DFT results

Crystal	Space group	System	lab value	Method	Remark	Result
CdSiSeTe2	R3m	sheet, 1 layer	-	rev-vdW-DF2	-	near-Fermi-level density of states (DOS, window half-width ≈ 0.2 eV) 0.378 states/eV per atom
Pt2Si	I4/mmm	(101) surface, 9.9 Å film	-	PBE	-	near-Fermi-level density of states (DOS, window half-width ≈ 0.2 eV) 0.311 states/eV per atom
hexagonal MoWSi₂	P6̄m2, hexagonal	neutral Si-site vacancy, 36-atom cell	-	PBE	-	average nearest-neighbor outward relaxation at the defect site -0.013 angstrom; largest displacement magnitude among host-lattice atoms 0.100 angstrom
ZrFe6Si6	P6/mmm	-	-	TPSS	not the ground state	calculated VBM–CBM gap 0.00 eV
tetragonal Ni₂Mn	I4/mmm, tetragonal	(110)-oriented surface, 5.6 Å film	-	MEAM (force field)	-	surface energy σ 1.82 J/m²
B2 AlRu	-	(110)-oriented surface, 17.0 Å film	-	PBEsol	-	surface energy σ 2.57 J/m²
orthorhombic Zn₅S₃SeTe	Imm2, orthorhombic	-	-	PBEsol+D3(BJ)	doubtful	hole effective mass m_h* harmonically averaged over directions 0.483 mₑ
β-InSe	-	2D sheet, 2 layers	InSe (layered, R3m): electron affinity = 4.45 eV (few layers)	HSE06@PBE	-	E_vac − E_CBM 4.35 eV
triclinic BiSbAsPO₁₀	P1, triclinic	-	-	PBEsol	-	conduction-band effective mass 0.85 mₑ
TiVO4	Cmmm	-	-	PBEsol	-	net spin moment 0.17 Bohr magnetons per atom
tetragonal Zn₂TeS	P4̄m2, tetragonal	-	-	PBEsol	doubtful	relative permittivity ε_r (electronic contribution, averaged over directions) 7.878
tetragonal NiSr₂TeO₆	I4/m, tetragonal	K-for-Sr substitution, 1 in 10	NiSr2TeO6 (C2/m): optical gap = 3.71 eV (from a Tauc plot for direct transitions, at 298 K, by diffuse reflectance, on a powder)	HSE06	not the ground state	calculated widest band gap in the vicinity of the Fermi level 3.229 eV; calculated ε(lowest unoccupied) − ε(highest occupied) 0.000 eV; total spin magnetic moment of the cell 9 μ_B; max. atomic spin moment m_s 1.665 μ_B
monoclinic TiZrO₄	P2/c, monoclinic	(001)-oriented surface, 7.7 Å film	-	HSEsol	-	ionisation energy 7.30 eV
CsCl-type CsH	Pm3̄m, cubic	(110)-oriented surface, 10.9 Å film	-	HSE06	-	E_vac − E_CBM 0.80 eV
trigonal CSi₃	P3m1, trigonal	(112̄0)-oriented surface, 6.7 Å film	-	PBEsol	-	E_vac − E_CBM 4.60 eV
Zr2HfTiGe4Si4	C2	-	-	PET-OMat-S (machine-learned potential)	-	compression modulus 118 GPa